KTlS in P3m1
functional: DFT-HSE06
electron effective mass m*: 0.29 m_0

InBP2 in R3m
functional: PET-OMAD-S (machine-learned potential)
softest optical mode frequency at q = 0 (negative if unstable): 101.8 cm-1

CuF₃ (copper trifluoride) in P6₃22, #182, -3% biaxial strain parallel to (101̄0)
functional: GAM
atomic volume: 11 Å³ per atom

CsRbLi₂Hg₂Se₄ in Cmm2, #35
functional: DFT-r2SCAN
remark: doubtful
directionally averaged hole effective mass (harmonic mean): 1.363 m_0

copper aluminum silicide Cu₂AlSi₂ in P3̄m1, #164
functional: HISS
softest optical mode frequency at q = 0 (negative if unstable): -77.97 cm-1

Mn₄HgSTe₄ in R3m, #160, fixed Mg₄HgSTe₄ cell
functional: HSE12
maximum spin magnetic moment on a single atom: 4.732 Bohr magnetons

Si₃GeSn₂ in P3m1, #156
functional: DFT-r2SCAN
formation energy per atom: 0.1 eV atom⁻¹

Mn₂As (dimanganese arsenide) in P4/nmm, #129
functional: AM05
N(E) within ~0.2 eV of E_F: 0.652 states/eV per atom
spin polarisation of the electronic states near the Fermi level: -28.61 %
maximum spin magnetic moment on a single atom: 2.847 Bohr magnetons
observed: ordered moment = 3.5 μB (for Mn, neutron powder diffraction)

hexagonal cesium trichlorovanadate(II) in P6₃/mmc, #194
functional: DFT (LDA)
remark: not the ground state
magnetization M: 0.5 μ_B/atom

3C-aluminium nitride, under 16 GPa
functional: MEAM (force field)
atomic volume: 10 Å³ per atom
observed: AlN (P63mc) at ambient pressure: volume = 10.43 Å³/atom (diffraction)

TaCu₃ intermetallic in Pm3̄m, #221
functional: SevenNet-0 (machine-learned potential)
G_VRH: 49.81 GPa
isotropic Young's modulus in the Voigt–Reuss–Hill (VRH) scheme: 136.6 GPa
c11: 231.7 GPa
c12: 149.0 GPa
c44: 56.42 GPa
ν (Hill average): 0.371

ScAsSSe₃ in P1, #1
functional: optB88-vdW
formation energy per atom: -0.6 eV atom⁻¹

Fe₂PtPd intermetallic in P4/mmm, #123
functional: PBEsol+DMFT
largest screened d-shell local moment in the paramagnetic phase: 2.739 Bohr magnetons
maximum short-time (τ = 0) d-shell moment: 2.909 Bohr magnetons

lanthanum lutetium copper oxide La₃LuCu₄O₄ in I4mm, #107
functional: r²SCAN+D3(BJ)
N(E) within ~0.4 eV of E_F: 0.199 states/eV per atom

Fr2CsAuF6 in Fm-3m
functional: PET-MAD-S 1.6 (machine-learned potential)
formation energy per atom: -2.2 eV atom⁻¹

molybdenum zirconium nitride Mo₂ZrN in Cmmm, #65
functional: DFT-PBEsol
formation energy per atom: -0.5 eV atom⁻¹

NiAs-type niobium(II) sulfide in P6₃/mmc, #194, uniaxially strained by +2% along [11̄00]
functional: mBEEF
atomic volume: 15 Å³ per atom
observed: unstrained NbS (P63/mmc): volume = 15.42 Å³/atom (diffraction)

Ta2RuAl in Immm
functional: WC
atomic volume: 16 Å³ per atom

NaCd₂GaSe₃S in Cm, #8
functional: PET-MAD-S 1.6 (machine-learned potential)
compression modulus: 42 GPa

Cu₂SnS₃ (dicopper tin trisulfide) in Imm2, #44
functional: DFT-r2SCAN
remark: without LO-TO splitting
ω_max(Γ): 350 cm-1

lead mercury selenide Pb₃HgSe₄ in P4/mmm, #123
functional: PET-OMat-S (machine-learned potential)
formation energy per atom: -0.4 eV atom⁻¹

SnSTe in P21/c
functional: r²SCAN+D3(BJ)
formation energy per atom: -0.3 eV atom⁻¹

KIO₃ (potassium iodate) in Pmn2₁, #31
functional: DFT-HSE06
remark: without LO-TO splitting
ω_max(Γ): 834 cm-1

NaYAs2O7 in C2, +2% uniaxial strain along [100], other dimensions held
functional: DFT-r2SCAN
average nearest-neighbour interatomic distance: 1.789 Å
d_max from As to its first coordination shell: 1.768 Å